DFT results

Calculations on TiCs2F6 (P-3m1) with revPBE0+SOC yield a theoretical smallest direct gap of 8.044 eV. Calculations on AlSc2N3 (Pmmm) with SCAN0 yield a theoretical smallest direct gap of 2.441 eV. With HISS, we obtain for HgCd3S3Te (R3m) a theoretical smallest direct gap of 0.500 eV. With CAM-B3LYP, we obtain for Ga4NP2As (P-4m2) a theoretical smallest direct gap of 3.702 eV. With HSE06, we obtain for Zn2MgO3 (I4/mmm) (at 4.5 GPa) a theoretical smallest direct gap of 4.643 eV. In the lab, Zn2MgO3 (alloy, P63mc) shows a band gap of 3.99 eV (film, optical transmission). Calculations on Mg3BN3 (P4/mmm) (-1% biaxial strain in the (001) plane) with N12-SX yield a theoretical smallest direct gap of 1.768 eV. Calculations on Pb3Pt4Ti4Si (Pmm2) with r²SCAN yield a theoretical smallest direct gap of 0.737 eV. Calculations on HgKTlTe (F-43m) with HSE06 yield a theoretical smallest direct gap of 1.727 eV. With HSE06, we obtain for InBiF6 (R-3) a theoretical smallest direct gap of 6.163 eV and a hole mass (harmonic mean over directions) of 0.949 m_e. With mBJ, we obtain for PbO (I4/m) (+1.2% shear strain between [100] and [001]) a theoretical smallest direct gap of 2.284 eV. As measured, unstrained PbO (P4/nmm) has a smallest direct gap of 2.84 eV (300 K, optical absorption). Calculations on ordered Al0.5In0.5P0.25As0.25Sb0.5 (Cm) (-1.5% uniaxial strain along [100], other dimensions held) with r²SCAN yield a theoretical smallest direct gap of 0.227 eV. With M05-2X, we obtain for beta-Y2Si2O7 a theoretical smallest direct gap of 9.554 eV. With GLLB-SC, we obtain for cubic AlN (F-43m) (-1.5% uniaxial strain along [111]) a theoretical smallest direct gap of 6.331 eV. When AlN (F-43m) is measured, the smallest direct gap is 5.93 eV (film, spectroscopic ellipsometry). With TASK, we obtain for MgCa2AsSb (Cmc2_1) a theoretical smallest direct gap of 2.151 eV. With PBEsol, we obtain for TaIrSn (F-43m) a theoretical smallest direct gap of 1.536 eV. When TaIrSn (F-43m) is measured, the smallest direct gap is 2.4 eV (powder, diffuse reflectance). Calculations on LiBSe2 (I-42d) with r²SCAN0 yield a theoretical smallest direct gap of 3.740 eV. Calculations on InIrS (Pmn2_1) with HSE06 yield a theoretical smallest direct gap of 1.305 eV. Calculations on BaYSe2F (P4/mmm) (-1% biaxial strain in the (001) plane) with HISS yield a theoretical smallest direct gap of 3.119 eV. Calculations on BeCaSi2As4 (I-4) with HSE06 yield a theoretical smallest direct gap of 1.552 eV. Calculations on ordered PbS0.375Se0.125Te0.5 (R-3m) with HSE06 yield a theoretical smallest direct gap of 1.016 eV and a hole mass (harmonic mean over directions) of 0.136 m_e. Calculations on Zn4Cd2S3Se3 (P3m1) with DD-PBE0 yield a theoretical smallest direct gap of 1.798 eV. With PBEsol+D3(BJ), we obtain for SiSe2 (I-42d) (+1.2% biaxial strain in the (001) plane) a theoretical smallest direct gap of 2.559 eV. Calculations on beta-BeO (-2% uniaxial strain along [110]) with PBEsol yield a theoretical smallest direct gap of 7.150 eV. Experimentally, unstrained BeO (P63mc) has a band gap of 10.59 eV (ground-state structure, not zinc-blende). Calculations on ordered K0.5Li0.5BeSb (P-3m1) with MS0 yield a theoretical smallest direct gap of 1.637 eV.